{"formula": "Ba2Hg", "sg": "I4/mmm", "case": "Au substituting for Hg, 1 in 9", "xc": "r2SCAN+D3(BJ)-ATM+SOC", "density of states within about 0.4 eV of the Fermi energy [states/eV per atom]": 0.902}
{"formula": "trigonal Pt3NiAl5", "sg": "P3m1", "case": "neutral Ni self-interstitial, 36 atoms per supercell", "xc": "DFT (PBEsol)", "density of states within about 0.4 eV of the Fermi energy [states/eV per atom]": 0.537}
{"formula": "orthorhombic PtPd4Cu3", "sg": "Pmma", "case": "neutral Pt-on-Cu antisite (site 1 of 3), 32 atoms per supercell", "xc": "HSE06 hybrid DFT", "density of states within about 0.4 eV of the Fermi energy [states/eV per atom]": 0.515}
{"formula": "Cr3Si-type Nb3Rh", "case": "Li substituting for Nb, 1/24 substitution", "xc": "HSE06 hybrid DFT", "density of states within about 0.4 eV of the Fermi energy [states/eV per atom]": 0.519}
{"formula": "orthorhombic FeAl6", "sg": "Cmcm", "case": "Sn substituting for Fe, doped with 16.7% tin", "xc": "r2SCAN meta-GGA", "density of states within about 0.4 eV of the Fermi energy [states/eV per atom]": 0.392}
{"formula": "monoclinic Y5ScPt6", "sg": "C2/m", "case": "neutral Y monovacancy (next to 8 Pt, 2 Sc and 4 Y), 24 atoms per supercell", "xc": "OFR2", "density of states within about 0.4 eV of the Fermi energy [states/eV per atom]": 0.586}
{"formula": "cubic Zr6PdIn", "sg": "Pm-3", "case": "Zn substituting for In, 1/4 substitution", "xc": "r2SCAN meta-GGA", "density of states within about 0.4 eV of the Fermi energy [states/eV per atom]": 1.039}
{"formula": "monoclinic Mg7YZn5", "sg": "Cm", "case": "neutral Zn monovacancy (12-fold site), 26 atoms per supercell", "xc": "r2SCAN meta-GGA", "density of states within about 0.4 eV of the Fermi energy [states/eV per atom]": 0.384}
{"formula": "Li9Mg2CoO3", "sg": "P-3m1", "xc": "vdW-DF2", "density of states within about 0.4 eV of the Fermi energy [states/eV per atom]": 0.481, "near-EF spin polarization [%]": -49.09, "largest atomic spin magnetic moment [μB]": 1.510}
{"formula": "hexagonal La2RuCo3", "sg": "P63/mmc", "xc": "vdW-DF2", "density of states within about 0.4 eV of the Fermi energy [states/eV per atom]": 1.580}
{"formula": "ZrWN2", "sg": "P-6m2", "xc": "HSE06 hybrid DFT", "density of states within about 0.4 eV of the Fermi energy [states/eV per atom]": 0.301}
{"formula": "orthorhombic PtSi", "sg": "Pnma", "case": "Bi substituting for Pt, 1/16 substitution", "xc": "HSE06 hybrid DFT", "density of states within about 0.4 eV of the Fermi energy [states/eV per atom]": 0.255}
{"formula": "trigonal TaWSe2Te2", "sg": "P3m1", "case": "neutral Te monovacancy (site 3 of 4), 36 atoms per supercell", "xc": "HSE06 hybrid DFT", "density of states within about 0.4 eV of the Fermi energy [states/eV per atom]": 0.326}
{"formula": "monoclinic LaAu7Zn5", "sg": "C2", "case": "neutral Au monovacancy (next to 9 Au, 1 La and 4 Zn), 26 atoms per supercell", "xc": "N12", "density of states within about 0.4 eV of the Fermi energy [states/eV per atom]": 0.395}
{"formula": "monoclinic Sc2Zn2Si", "sg": "C2/m", "xc": "DFT-LDA", "density of states within about 0.4 eV of the Fermi energy [states/eV per atom]": 0.629}
{"formula": "skutterudite ThPt4Ge12", "case": "Ag substituting for Pt, 1/8 substitution", "xc": "optB88-vdW", "density of states within about 0.4 eV of the Fermi energy [states/eV per atom]": 0.418}
{"formula": "hexagonal Ti4C3Bi", "sg": "P63/mmc", "case": "As substituting for Bi, doped with 25% arsenic", "xc": "r2SCAN meta-GGA", "density of states within about 0.4 eV of the Fermi energy [states/eV per atom]": 0.429}
{"formula": "hexagonal HfMn6Sn6", "sg": "P6/mmm", "measured": "ordered moment 2.18 μB (powder, for Mn, 2 K, neutron diffraction)", "xc": "v2-sregTM", "density of states within about 0.4 eV of the Fermi energy [states/eV per atom]": 0.464, "near-EF spin polarization [%]": -8.02, "largest atomic spin magnetic moment [μB]": 2.312}
{"formula": "trigonal ordered Hf0.75Zr0.25S1.75Te0.25", "sg": "P3m1", "case": "Y substituting for Zr, 1/4 substitution", "xc": "HSE06+D3(BJ)", "density of states within about 0.4 eV of the Fermi energy [states/eV per atom]": 0.067}
{"formula": "tetragonal Sc2TaRh9", "sg": "P4/mmm", "xc": "r2SCAN+SOC", "density of states within about 0.4 eV of the Fermi energy [states/eV per atom]": 0.839}
{"formula": "tetragonal Cu2ZnAlSe4", "sg": "I-42m", "case": "Cd substituting for Al, 1/4 substitution", "xc": "TM", "density of states within about 0.4 eV of the Fermi energy [states/eV per atom]": 0.529}
{"formula": "orthorhombic Sn2SiGe3", "sg": "Pmm2", "xc": "TM", "density of states within about 0.4 eV of the Fermi energy [states/eV per atom]": 0.096}
{"formula": "Fe5Co4Ni", "sg": "P4/m", "case": "neutral Ni-on-Co antisite, 30-atom cell", "xc": "r2SCAN meta-GGA", "density of states within about 0.4 eV of the Fermi energy [states/eV per atom]": 0.685, "near-EF spin polarization [%]": -61.67, "total spin moment ms of the cell [μB]": 67.32, "largest atomic spin magnetic moment [μB]": 2.999}
{"formula": "Sc3PdGa5", "sg": "P-62m", "case": "Pb substituting for Ga (12-fold site), 20% Pb", "xc": "optB88-vdW", "density of states within about 0.4 eV of the Fermi energy [states/eV per atom]": 0.444}
{"formula": "hexagonal V2GaC", "sg": "P63/mmc", "case": "Nb substituting for vanadium, 1/16 substitution", "xc": "MVS", "density of states within about 0.4 eV of the Fermi energy [states/eV per atom]": 0.527}
{"formula": "Ca2IrZn6", "sg": "P-3m1", "xc": "BLYP", "density of states within about 0.4 eV of the Fermi energy [states/eV per atom]": 0.380}
{"formula": "SrPt2GaGe", "sg": "P4/nmm", "case": "neutral Pt vacancy (4-fold site), 30-atom cell", "xc": "HSE06 hybrid DFT", "density of states within about 0.4 eV of the Fermi energy [states/eV per atom]": 0.444}
{"formula": "orthorhombic VRuCoPt", "sg": "Pmmm", "xc": "DFT (PBEsol)", "density of states within about 0.4 eV of the Fermi energy [states/eV per atom]": 0.833}
{"formula": "Hf2TaAu", "sg": "P4/mmm", "xc": "DFT (PBEsol)", "remark": "doubtful: it relaxed to a cell whose proportions differ from the given one's by over 8%", "density of states within about 0.4 eV of the Fermi energy [states/eV per atom]": 0.946}
{"formula": "tetragonal CaNi2In2", "sg": "I4/mmm", "xc": "WC", "density of states within about 0.4 eV of the Fermi energy [states/eV per atom]": 0.649}
{"formula": "tetragonal Sn5Ge7", "sg": "P-4m2", "case": "Sb substituting for Ge (site 4 of 4), 1/14 substitution", "xc": "DFT (PBEsol)", "density of states within about 0.4 eV of the Fermi energy [states/eV per atom]": 0.222}
{"formula": "tetragonal Y2Pd3CuGa4", "sg": "P-4m2", "case": "neutral Y monovacancy, 30 atoms per supercell", "xc": "DFT (PBEsol)", "density of states within about 0.4 eV of the Fermi energy [states/eV per atom]": 0.551}